DFT results

DFT-r2SCAN run on orthorhombic SnPb₃S₂Se₂ in Pmm2, No. 25 finished: length of lattice vector a = 4.255 Å, lattice parameter b = 6.057 Å, length of lattice vector c = 8.603 Å, density = 7.208 g/cm^3, average nearest-neighbor distance ⟨dNN⟩ = 2.933 Å
DFT-r2SCAN run on Co4PtNi4 in I4/mmm finished: length of lattice vector a = 7.519 Å, length of lattice vector c = 3.568 Å, density = 10.96 g/cm^3, average nearest-neighbor distance ⟨dNN⟩ = 2.422 Å, distance from nickel to the closest atom in its first coordination shell = 2.434 Å, longest Ni–X distance (X = first-shell neighbor) = 2.589 Å
DFT-r2SCAN run on hcp Ni in P63/mmc finished: length of lattice vector a = 2.446 Å, length of lattice vector c = 4.074 Å, density = 9.236 g/cm^3, average nearest-neighbor distance ⟨dNN⟩ = 2.446 Å, distance from nickel to the closest atom in its first coordination shell = 2.446 Å, longest Ni–X distance (X = first-shell neighbor) = 2.479 Å [measured: a = 2.495, c = 4.088 Å (α, hcp, 298 K); Ni (cubic, Fm-3m): density 8.9 g/cm³ (293 K)]
DFT-PBEsol run on stannite Cu2MnSnS4 in I-42m finished: length of lattice vector a = 5.418 Å, length of lattice vector c = 10.69 Å, density = 4.542 g/cm^3, average nearest-neighbor distance ⟨dNN⟩ = 2.306 Å [measured: a = 5.52, c = 10.812 Å (295 K, powder XRD), density 4.32 g/cm³ (tetragonal, X-ray density)]
rev-vdW-DF2 run on monoclinic AsFCl₂ in Cm, No. 8 finished: length of lattice vector a = 6.039 Å, lattice parameter b = 10.74 Å, length of lattice vector c = 4.243 Å, density = 2.682 g/cm^3, average nearest-neighbor distance ⟨dNN⟩ = 2.029 Å, β (conventional cell) = 132.1 °
DFT-PBEsol run on Mn5Pb2Al in I4/mmm (remark: doubtful) finished: length of lattice vector a = 4.526 Å, length of lattice vector c = 12.06 Å, Pb-site bond length averaged over the 8 nearest neighbours = 2.866 Å
DFT-r2SCAN run on orthorhombic PdZr₂Si₂ in Immm, No. 71, 4.5 GPa finished: length of lattice vector a = 3.778 Å, lattice parameter b = 5.359 Å, length of lattice vector c = 8.174 Å, density = 6.924 g/cm^3, average nearest-neighbor distance ⟨dNN⟩ = 2.534 Å, distance from palladium to the closest atom in its first coordination shell = 2.416 Å
DFT-r2SCAN run on orthorhombic Hg₃CdTe₄ in Pmn2₁, No. 31, ε_biax = -2.25% in the (001) plane finished: length of lattice vector a = 9.078 Å, lattice parameter b = 7.852 Å, length of lattice vector c = 7.755 Å, density = 7.357 g/cm^3, average nearest-neighbor distance ⟨dNN⟩ = 2.817 Å, distance from tellurium to the closest atom in its first coordination shell = 2.812 Å
DFT-r2SCAN run on CrPt2Ga in P4/mmm finished: length of lattice vector a = 3.986 Å, length of lattice vector c = 3.720 Å, density = 14.38 g/cm^3, average nearest-neighbor distance ⟨dNN⟩ = 2.726 Å
HSE06+D3 run on C4H5N3O2 in P1 finished: length of lattice vector a = 4.015 Å, lattice parameter b = 5.691 Å, length of lattice vector c = 6.071 Å, density = 1.576 g/cm^3, average nearest-neighbor distance ⟨dNN⟩ = 1.169 Å, distance from carbon to the closest atom in its first coordination shell = 1.079 Å [measured: a = 3.898, b = 5.723, c = 6.267 Å (single crystal, 104.8 K, single-crystal X-ray diffraction, on the paper's own axes)]
DFT-PBEsol run on cubic Co₄IrTa in F4̄3m, No. 216 finished: length of lattice vector a = 6.579 Å, density = 14.20 g/cm^3, average nearest-neighbor distance ⟨dNN⟩ = 2.452 Å, distance from cobalt to the closest atom in its first coordination shell = 2.314 Å, longest Co–X distance (X = first-shell neighbor) = 2.338 Å
DFT-r2SCAN run on hexagonal AuBaP in P6̄m2, No. 187, uniaxial strain ∥ [0001]: +1% finished: length of lattice vector a = 4.407 Å, length of lattice vector c = 13.85 Å, density = 7.811 g/cm^3, average nearest-neighbor distance ⟨dNN⟩ = 2.839 Å, distance from phosphorus to the closest atom in its first coordination shell = 2.544 Å, longest P–X distance (X = first-shell neighbor) = 2.544 Å
DFT-r2SCAN run on tetragonal CsAuBr3 perovskite in I4/mmm finished: length of lattice vector a = 7.796 Å, length of lattice vector c = 11.48 Å, density = 5.424 g/cm^3, average nearest-neighbor distance ⟨dNN⟩ = 2.763 Å, distance from gold to the closest atom in its first coordination shell = 2.442 Å, longest Au–X distance (X = first-shell neighbor) = 2.492 Å [measured: a = 7.787 Å (tetragonal distorted perovskite, single crystal, 298 K, single-crystal X-ray diffraction)]
DFT-r2SCAN run on orthorhombic Al₂Cu₄NiTi in Pmmm, No. 47 finished: length of lattice vector a = 3.456 Å, lattice parameter b = 5.330 Å, length of lattice vector c = 5.512 Å, density = 6.783 g/cm^3, average nearest-neighbor distance ⟨dNN⟩ = 2.566 Å, distance from copper to the closest atom in its first coordination shell = 2.551 Å
DFT-PBEsol run on NbMn3Ga2C2 in P3m1, spins ferromagnetic finished: length of lattice vector a = 2.948 Å, length of lattice vector c = 12.36 Å, density = 7.519 g/cm^3, average nearest-neighbor distance ⟨dNN⟩ = 2.140 Å
r²SCAN+D3(BJ) run on C10H6N4O4 in Fmmm finished: length of lattice vector a = 5.904 Å, lattice parameter b = 8.938 Å, length of lattice vector c = 17.12 Å, density = 1.810 g/cm^3, average nearest-neighbor distance ⟨dNN⟩ = 1.178 Å [measured: a = 6.117, b = 8.97, c = 17.25 Å (293 K, diffraction, on the paper's own axes)]